Task: estimate the DFT (r2SCAN) result for MgAu₃In (#8).
Answer: mean atoms-in-molecules (AIM) charge on Mg 1.63 e, mean atoms-in-molecules (AIM) charge on Au -0.75 e and mean atoms-in-molecules (AIM) charge on In 0.61 e

Task: estimate the DFT (r2SCAN) result for LaNi₂GeAs (#129).
Answer: minimum nickel–germanium bond distance d_min 2.40 angstrom, minimum nickel–arsenic bond distance d_min 2.42 angstrom and minimum lanthanum–arsenic bond distance d_min 3.16 angstrom

Task: estimate the DFT (r2SCAN) result for NaBiWMoO8 (I-4).
Answer: mean atomic volume 13.2 A^3/atom

Task: estimate the DFT (r2SCAN) result for EuAgAs (#194).
Answer: net spin moment 2.33 μB per atom
In experiments on it, the saturation moment per atom is 2.25 μB (single crystal, in a saturating field, along c, 2 K, dc magnetization at 9 T).